DFT results

1. Fe2SSe (P4mm), atomically thin sheet, 4-layer stack: rev-vdW-DF2 (remark: doubtful) work function 5.02 eV
2. Sb3GaS4Te2, atomically thin sheet: DFT-PBEsol (remark: doubtful) ionization potential 5.00 eV
3. Ti-Co-Al compound TiCo2Al2 (I4mm), (110)-oriented surface, 6.0 Å thin film: MACE-MPA-0 (machine-learned potential) surface energy 1.83 J/m2
4. CuCr2Se4 (copper chromium selenide) (I4_1/amd): DFT-PBE density of states within about 0.4 eV of the Fermi level 0.362 states/eV per atom, spin polarisation near the Fermi level 63.66 %, largest spin moment on one atom 2.837 μB [experimental value: CuCr2Se4 (Fd-3m): ordered moment 2.81 μB (for Cr, neutron diffraction)]
5. ScTiN2 (scandium titanium nitride) (Pmmn), Mg_Ti defect, sublattice concentration 1/8: TPSS (remark: doubtful: it includes the strain energy of another functional's geometry) substitution energy 1.53 eV
6. hcp Ir (P63/mmc), (11-20) surface, 8.3 Å film: DFT (LDA) density of states within about 0.2 eV of the Fermi level 1.218 states/eV per atom
7. Mg5CdTe5Se (P31m): PBE0@PBE computed band gap 3.42 eV
8. Cu (copper), (111) thin film, about 10 Å thick, with nickel in place of the outermost copper: DFT-PBE density of states within about 0.2 eV of the Fermi level 0.974 states/eV per atom
9. CuNbO3 (copper niobium oxide) (R-3c), Mo_Nb defect, sublattice concentration 1/8: DFT-PBEsol (remark: doubtful) net spin moment of the cell 0.321 μB, largest spin moment on one atom 0.153 μB
10. In2SeS (R3m), atomically thin sheet, 4-layer stack: HSE06@PBE (remark: doubtful) electron affinity 4.94 eV
11. W2S3Se (Pmn21), neutral S vacancy (site 2 of 3), 24-atom cell: PBE+D3(BJ) computed widest gap near the Fermi level 0.293 eV, computed gap between filled and empty levels 0.293 eV
12. MnPtS4 (manganese platinum sulfide), atomically thin sheet: PBE+U magnetic moment 0.50 μB/atom
13. TiZrCN (R3m), Sn_Zr defect, sublattice concentration 1/7: DFT (r2SCAN) substitution energy 6.06 eV
14. WSTe (Pm), sheet, 1 layer: optB88-vdW formation energy -0.33 eV/atom
15. CsHgSb (cesium mercury antimonide) (P6_3/mmc): DFT-PBEsol computed gap between filled and empty levels 0.000 eV
16. BaNb3O6 (barium niobium oxide) (Cm), V_O⁰ defect, pure-element reservoirs, 30-atom supercell: DFT-PBEsol formation energy 5.25 eV